Computed values

HfCoZn in Cmcm, uniaxial strain ε = +0.75% along [100] by r²SCAN -> V/N 15 Å³/atom
B2 cobalt aluminide, +4.5% [001]/[110] shear strain by HSE06 (remark: without LO-TO splitting) -> highest optical phonon frequency at Γ 376 1/cm
α-cadmium diphosphide by r²SCAN -> V/N 23 Å³/atom [lab value: volume 23.07 Å³/atom (diffraction)]
CaGa$_4$O$_7$ in C2/c by SCAN+rVV10 (remark: doubtful: it includes the strain energy of another functional's geometry) -> E$_f$ -2.3 eV atom⁻¹